Calculated properties

r2SCAN gives Ba3Nb2Mo2O12 (space group C2/c, no. 15) a maximum local magnetic moment of 0.78 Bohr magnetons, a magnetisation μ_0M of 0.00 T and an energy by which FM order is favored over the best competing order of -80 meV per magnetic atom.

r2SCAN gives HfVZn2 (space group P4/nmm, no. 129) a maximum local magnetic moment of 0.94 Bohr magnetons, a magnetisation μ_0M of 0.17 T, a spin polarization ratio at the Fermi energy (absolute value) of 17 % and an energy by which FM order is favored over the best competing order of 4 meV per magnetic atom.

r²SCAN+U predicts that Fe2HfO5 (space group P-1) has a maximum local magnetic moment of 3.96 Bohr magnetons, a magnetisation μ_0M of 0.00 T and an energy by which FM order is favored over the best competing order of -165.2 meV per magnetic atom.

r²SCAN+U gives CrReO4 (space group P2/c, no. 13) a maximum local magnetic moment of 2.28 Bohr magnetons, a magnetisation μ_0M of 0.00 T and an energy by which FM order is favored over the best competing order of -113.6 meV per magnetic atom. In the lab, CrReO4 (C2/m) shows an ordered moment of 1.91 μB (for Cr, 2 K, neutron powder diffraction).

r2SCAN predicts that FeNb11O12 (space group I4/mmm, no. 139) has a maximum local magnetic moment of 3.12 Bohr magnetons, a magnetisation μ_0M of 0.00 T, a spin polarization ratio at the Fermi energy (absolute value) of 0.00 % and an energy by which FM order is favored over the best competing order of -43 meV per magnetic atom.

r²SCAN+U gives NiAu2ZrO4 (space group P-1, no. 2) a maximum local magnetic moment of 1.68 Bohr magnetons, a magnetisation μ_0M of 0.00 T and an energy by which FM order is favored over the best competing order of -2 meV per magnetic atom.

r2SCAN predicts that ReFeNi2 (space group P-1, no. 2) (remark: the magnetic order is undecided) has a maximum local magnetic moment of 3.02 Bohr magnetons, a magnetisation μ_0M of 0.88 T, a spin polarization ratio at the Fermi energy (absolute value) of 27 % and an energy by which FM order is favored over the best competing order of 0.0 meV per magnetic atom.

r2SCAN gives GdZrO4 (space group C2/m) a maximum local magnetic moment of 6.82 Bohr magnetons, a magnetisation μ_0M of 0.00 T and an energy by which FM order is favored over the best competing order of -2 meV per magnetic atom.